| Formula | Symmetry | System | measured | Functional | Remark | Atomic volume [Å3/atom] |
|---|---|---|---|---|---|---|
| ordered Cs0.5Rb1.5CuSn | Pm, no. 6 | +1% biaxial strain parallel to (010) | - | r²SCAN | - | 40 |
| MnK2S2 | Ibam, no. 72 | under uniaxial strain of -1.5% in the [100] direction | unstrained MnK2S2 (Ibam): volume 27.06 Å³/atom (diffraction) | GGA-PBEsol | - | 26 |
| Cd3S2Te | Cm | P1 order | - | GGA-PBEsol | doubtful: it relaxed to a cell whose proportions differ from the given one's by over 8% | 28 |
| CrSrO2 | P4/mmm, no. 123 | +1% biaxial strain parallel to (100) | - | GGA-PBEsol | - | 13 |
| NiAs-type AlAs | P63/mmc, no. 194 | - | AlAs (F-43m): volume 22.67 Å³/atom (diffraction) | HSE | - | 18 |
| Cs2La2OSe3 | P3m1 | - | - | HSE | - | 31 |
| C5H5Cl3Ti | P21/m, no. 11 | under 1.5 GPa | C5H5Cl3Ti (P21/m) at ambient pressure: volume 14.71 Å³/atom (296 K, diffraction) | rVV10 | - | 13 |
| Cu2Au3Sn | Cmmm | - | - | GGA-PBEsol | - | 16 |
| SmTeF | P4/nmm, no. 129 | - | - | SevenNet-l3i5 (machine-learned potential) | - | 22 |
| R-phase TiNi | P-3, no. 147 | under uniaxial strain of -0.5% in the [0001] direction | unstrained TiNi (P-3): volume 13.66 Å³/atom (diffraction) | EAM (force field) | doubtful | 14 |
| Sn2MgSe3 | C2/c, no. 15 | - | - | HSE | - | 25 |
| SrAs | C2/m, no. 12 | - | - | GGA-PBEsol | - | 32 |